First-principles data

GGA-PBE run on Ba2ZrTiO6 in Fm-3m, N substituting for O, 8.33% N finished: total magnetization of the cell = 0.999 μB, maximum local spin moment = 0.471 μB
RPBE run on ordered Si₀.₅Ge₁.₅N₂O in P1 (remark: doubtful) finished: reciprocal of the direction-averaged inverse hole effective mass = 2.333 m₀
HSE run on HfS₂, atomically thin sheet finished: calculated largest spacing between adjacent energy levels near the Fermi level = 2.128 eV, calculated E_LUMO − E_HOMO = 2.128 eV
r²SCAN run on InAl₂N₃, slab cut parallel to the (112̄0) plane, ≈10-Å-thick layer with the outermost In substituted by Sc, indices in the ordered crystal's lattice basis finished: conduction band minimum below the vacuum level = 2.66 eV
PBE+D3(BJ) run on HfTaSe2Te2 in Pm, sheet, 1 layer (remark: doubtful) finished: WF = 4.34 eV
r²SCAN run on Ir₄C in Pm3̄m (remark: doubtful: it includes the strain energy of another functional's geometry) finished: formation energy from the elements = 0.70 eV/atom
PBE0@PBE run on ordered Cd₀.₅Hg₀.₅CaS₂ in P3m1, phosphorus replacing sulfur (next to 1 Ca and 3 Cd), 1 of 16 replaced (remark: doubtful) finished: calculated largest spacing between adjacent energy levels near the Fermi level = 1.842 eV
PBE+D3(BJ) run on ordered Zn₀.₅Hg₀.₅Te(112̄0) surface in R3m, 9.1 Å thin film (remark: doubtful: it includes the strain energy of another functional's geometry) finished: surface energy σ = 0.31 J/m2
LDA run on C49 TiSi2 in Cmcm, (001) surface, 8.9 Å film finished: WF = 4.71 eV; vs measured: TiSi2 (Fddd): work function = 4.53 eV (photoemission in ultrahigh vacuum)
GGA-PBEsol run on Al₃SbAs₂ in Cmc2₁ finished: mass density = 3.924 g/cm³, mean nearest-neighbour (NN) spacing = 2.496 Å, lattice constant a = 12.36 Å, unit cell dimension b = 7.133 Å, cell length c = 6.771 Å, Sb–neighbour distance averaged over the 4 closest atoms = 2.657 Å
GGA-PBEsol run on HfSiO₄ in Cmmm, silver replacing silicon, 1 of 4 replaced (remark: doubtful: the moment doesn't fit the electron count, so bands are partly filled on this k-mesh) finished: total magnetization of the cell = 1.328 μB, maximum local spin moment = 0.299 μB
BLYP+D3(BJ) run on GaAl₂P₃(100) surface in Imm2, 5.8 Å thin film finished: VBM depth below vacuum = 5.13 eV
GGA-PBEsol run on GeSi7 in R3m, Co substituting for Si (site 7 of 7), 1 in 28 (remark: doubtful: the moment doesn't fit the electron count, so bands are partly filled on this k-mesh) finished: total magnetization of the cell = 0.778 μB, maximum local spin moment = 0.379 μB
rVV10 run on Pt4O4SeS3 in P3m1 finished: volume = 15.1 Å³ per atom
GGA-PBEsol run on ordered PdSi₀.₅Ge₀.₅(010) surface in Pmc2₁, 6.2 Å thin film finished: WF = 4.38 eV
GGA-PBEsol run on Si₂CGe(112̄0) surface in P3m1, 6.9 Å thin film finished: surface energy σ = 0.51 J/m2
revPBE+D3(BJ) run on ordered In₀.₂₅Ga₀.₇₅Sb in P4̄m2, neutral indium self-interstitial, 32-atom cell, chemical potentials of the pure elements (remark: doubtful: it includes the strain energy of another functional's geometry) finished: formation enthalpy = 1.52 eV
AM05 run on Na₆PBi in P6̄m2, neutral sodium vacancy (11-fold site), 24-atom cell, chemical potentials of the pure elements (remark: doubtful: it includes the strain energy of another functional's geometry) finished: formation enthalpy = 0.90 eV
r2SCAN+rVV10 run on Zr2InC MAX phase in P63/mmc finished: calculated Eg = 0.00 eV
LDA run on ordered Sn₀.₅Ge₀.₅(0001) surface in P6̄m2, H-capped slab of thickness 21.1 Å finished: calculated Eg = 0.00 eV
GGA-PBEsol run on TiNiSi4 in R-3m, Pd substituting for Ni, 1 in 4 finished: substitution energy = 0.68 eV
GGA-PBE run on CaHfO₂F₂(112̄0) surface in R3m, 3.7 Å thin film finished: surface energy σ = 0.61 J/m2
LDA run on ordered Ga₀.₈Al₀.₂As in Cm finished: effective mass of electrons = 0.03 m₀
GGA-PBE run on Ge₃C in P3m1 finished: average DOS within approximately ±0.4 eV of the Fermi level = 0.203 states/eV per atom